Computed values

Crystal  Symmetry  Case  Method  Result  experiment
Sr2MnSbO6  I4/m  -  r2SCAN+U  density 5.95 g/cm3; signed distance to the hull of all other phases (positive above) -23 meV per atom  -
Cr3TcRu5Ge3  P3m1  -  GGA-PBEsol  cell volume per atom 13.1 Å^3/atom  -
Y2NiSi2  C2/m  -  r²SCAN  density 5.14 g/cm3; signed distance to the hull of all other phases (positive above) 21 meV per atom; atomization energy per atom 5.30 eV per atom; DOS(E_F) 0.46 per eV per atom  -
H|Ge1Si2|CH3 at +1% strain with 11.5×10¹² electrons per cm²  -  -  Ours   (LDA, rigid bands)  electric-field-induced change in E_g 68 meV; gate electrode voltage 1.38 V; capacitive effective thickness 1.71 nm  -
MgRh3H4  Pm-3m  -  r2SCAN+rVV10  formation energy per atom -0.20 eV per atom  -
PbZn26S27  F-43m  -  r²SCAN  density 4.25 g/cm3; signed distance to the hull of all other phases (positive above) 32 meV per atom; atomization energy per atom 3.18 eV per atom  -
HO-Si(O)-O-Si-CH3 dimer configuration  -  -  GGA-PBE  energy cost of strain and steric crowding 0.53 eV per dimer; ionisation potential 4.87 eV  -
TlAlF6  R-3  -  r²SCAN  largest principal effective mass of holes 4.00 m_e; VB1–VB2 splitting at the VBM 0.11 eV; closest approach in energy of the next band to the lowest conduction band in the vicinity of the CBM 5.00 eV; smallest energy separation to the next band among states near the valence band maximum 0.03 eV  -
+0.5% strained H-Si(O)(O)-O-Si-OH dimer  -  -  VASP (PBE, half hole)  Si 2p binding energy shift of the right atom 1.90 eV  -
CaHgO2  R-3m  -  r²SCAN  r2SCAN electronic dielectric constant 3.96  -
dicobalt boride (211)  I4/mcm  -  RPBE  energy of nitrogen adsorption with the revised Perdew–Burke–Ernzerhof (RPBE) functional -0.17 eV; energy of oxygen adsorption with the revised Perdew–Burke–Ernzerhof (RPBE) functional -0.36 eV; difference in energy of adsorption (N minus O) at the GGA-RPBE level 0.18 eV  -
ZnSbF7  Imma  -  HSE  calculated band gap E_g 5.65 eV  -
MgPd2In  Fm-3m  (110) surface  r²SCAN  surface energy γ 1.11 J m-2  -
Zr5CuSn3  P63/mcm  -  r²SCAN  net spin moment 0.00 μ_B/atom  -
Si: the Si(001) surface with 1 Br, 1 P and 1 Si added, structure 15bf5d  -  -  Ours   (PBEsol)  E − E_start -1.39 eV  -
AlSb  F-43m  -  HSE06+D3  calculated band gap E_g 1.71 eV  band gap 1.68 eV (27 K)